Simulation summary

compound	symmetry	system	functional	remark	calculated band gap [eV]	experiment
calcium magnesium hafnium nitride CaMg2Hf9N3	P-3m1	-	HSE06	-	0.00	-
Co-Mg compound Co2Mg3	P-3m1	lattice parameters set to Co2In3 values	PBEsol	-	0.00	-
D024 Pt3Ti	-	-	vdW-DF2	-	0.00	-
B4P3Bi	I-42m	-	HSE06	-	1.20	-
Zn3Pb3S2Te4	P4mm	lattice parameters set to Pb3Cd3S2Te4 values	HSEsol	-	0.00	-
tantalum chromium carbide Ta4Cr3C7	R3	parallel (FM) spin order	r2SCAN	-	0.00	-
C7H3IN4	P21	pressure: 4.5 GPa	LDA	-	1.86	-
neptunium bromide NpBr3	P63/m	-	HSE06	-	3.31	-
Li2BaAsP	I4mm	-	WC	doubtful: the gap is so narrow that the bands may be crossed or inverted	0.13	-
Fe4STe3	P4mm	-	HSE06	-	0.00	-
C18H10Cl2O2S2	P-1	-	HSE06+D3(BJ)	-	2.01	optical gap 2.08 eV (295 K, optical spectroscopy)
lutetium scandium indium fluoride LuSc3In2F14	Imm2	-	optB88-vdW	-	3.80	-
barium zinc fluoride Ba2ZnF6	I4/mmm	-	HSE06	-	7.20	-
Mg-Ru-Cu compound Mg2RuCu	P4/mmm	+2% (110) biaxial strain	SCAN	-	0.00	-
Al2SbAsS6Se2	P1	-	HSE06	-	2.67	-
MnCu2SiS3Se	Cm	-	r2SCAN	-	1.13	-
calcium copper oxide CaCu2O3	Pmmn	-3% uniaxial strain parallel to [100]	HSE06	-	0.00	-
iron boride Fe5B2	C2/c	-	PBEsol+DMFT	-	0.00	-
Co2Ag2Rh3	Cm	-	HSEsol	doubtful: the cell isn't fully relaxed	0.00	-
Sr-Ni-Au-In compound Sr4Ni3AuIn4	Pm	-	optPBE-vdW	-	0.00	-
rubidium thallium chloride Rb2TlCl5	I4mm	lattice parameters set to Cs2TlCl5 values	TM	-	2.33	-
Mg3Hg2S4Se	I-4m2	-	LAK	-	2.03	-
VTiCSi	P-3m1	-	HSE12s	-	0.00	-
Rb-K-Cu-Bi compound Rb2KCu3Bi2	R-3m	-	HSE12	-	1.77	-